Computed values

At the DFT-LDA level, C15 ZrZn2 in Fd-3m (at 4 GPa) shows a volume per atom of 15.0 Å3/atom. When ZrZn2 (Fd-3m) at ambient pressure is measured, the volume is 16.86 Å³/atom (diffraction).